{"formula": "Al4P3Sb", "sg": "R3m, No. 160", "case": "-1% uniaxial strain along [0001]", "xc": "PBE", "V/N [Å³ per atom]": 22.8}
{"formula": "Zr2Ti3N5", "sg": "R-3m, No. 166", "xc": "PET-OMat-S (machine-learned potential)", "V/N [Å³ per atom]": 10.6}
{"formula": "zinc blende aluminium antimonide", "xc": "PBE+D3(BJ)", "V/N [Å³ per atom]": 29.0, "measured": "volume = 28.86 Å³/atom (diffraction)"}
{"formula": "SnSiC2", "sg": "P3m1, No. 156", "case": "+1.5% uniaxial strain along [1-100]", "xc": "PET-MAD-S 1.6 (machine-learned potential)", "V/N [Å³ per atom]": 13.3}
{"formula": "InCu", "sg": "R-3m, No. 166", "case": "at 5 GPa", "xc": "PET-MAD-S 1.6 (machine-learned potential)", "V/N [Å³ per atom]": 16.6}
{"formula": "2H-aluminium nitride", "case": "-1% uniaxial strain along [11-20]", "xc": "MEAM (force field)", "V/N [Å³ per atom]": 10.4, "measured": "unstrained AlN (P63mc): volume = 10.43 Å³/atom (diffraction)"}
{"formula": "hexagonal close-packed rhenium", "case": "-0.8% uniaxial strain along [1-100]", "xc": "PET-OMat-S (machine-learned potential)", "V/N [Å³ per atom]": 15.0, "measured": "unstrained Re (P63/mmc): volume = 14.71 Å³/atom (diffraction)"}
{"formula": "Ti2N2O", "sg": "Cmc21", "xc": "PBE", "V/N [Å³ per atom]": 16.7}
{"formula": "CoTi2ZrSi4", "sg": "Pm, No. 6", "xc": "PBEsol", "V/N [Å³ per atom]": 14.9}
{"formula": "ZnHgSe2", "sg": "P3m1, No. 156", "case": "+0.8% biaxial strain in the (0001) plane", "xc": "SevenNet-0 (machine-learned potential)", "V/N [Å³ per atom]": 27.3}
{"formula": "Zn3CdS3Se", "sg": "P3m1, No. 156", "case": "+3% biaxial strain in the (0001) plane", "xc": "vdW-DF", "V/N [Å³ per atom]": 25.3}
{"formula": "elpasolite CABB", "case": "-1.5% uniaxial strain along [111]", "xc": "PBEsol", "V/N [Å³ per atom]": 34.9}
{"formula": "nickel(II) stannate", "sg": "R-3, No. 148", "xc": "PBE+U", "V/N [Å³ per atom]": 11.5}
{"formula": "Zn2CdMgO4", "sg": "Amm2, No. 38", "xc": "MACE-MPA-0 (machine-learned potential)", "V/N [Å³ per atom]": 14.1}
{"formula": "indium sesquioxide", "sg": "P6/mmm, No. 191", "xc": "PET-OMat-S+D3(BJ) (machine-learned potential)", "V/N [Å³ per atom]": 16.6, "measured": "In2O3 (R-3c): volume = 12.61 Å³/atom (diffraction)"}
{"formula": "AlTaO4", "sg": "Cmc21", "case": "at 10 GPa", "xc": "MACE-MPA-0 (machine-learned potential)", "V/N [Å³ per atom]": 11.4, "measured": "AlTaO4 (C2/m) at ambient pressure: volume = 11.73 Å³/atom (diffraction)"}